compound & symmetry & case & experimental value & method & result \\
\hline
Ag3Co3Sn2 & Pmm2, orthorhombic & - & - & PET-OMat-S (machine-learned potential) & polycrystalline shear modulus in the Voigt-Reuss-Hill approximation 23.38 GPa; isotropic Young's modulus in the Voigt–Reuss–Hill (VRH) scheme 64.29 GPa; ω_max(Γ) of the simulation cell 194.5 cm^-1; νH 0.375; vL (polycrystal) 3.524 km/s; polycrystalline shear wave velocity 1.578 km/s \\
InGaO3 & R-3 & (0001) surface, 9.4 Å film & - & MACE-MPA-0+D3(BJ) (machine-learned potential) & surface energy σ 1.5 J/m^2 \\
In2GaPAs2 & Imm2 & neutral As vacancy (next to 2 Ga and 2 In), 30-atom cell & - & GGA-PBEsol & mean outward relaxation of the nearest neighbours around the defect -0.151 Å; maximum change in position of a host atom 0.602 Å \\
Pb2SSe & R-3m, rhombohedral & point defect v_Se×, 28-atom cell & undoped PbS0.5Se0.5 (alloy, Fm-3m): band gap 0.33 eV (300 K) & DFT-LDA & theoretical largest energy gap near the Fermi level 0.418 eV; theoretical HOMO-LUMO energy gap ΔEHL 0.418 eV \\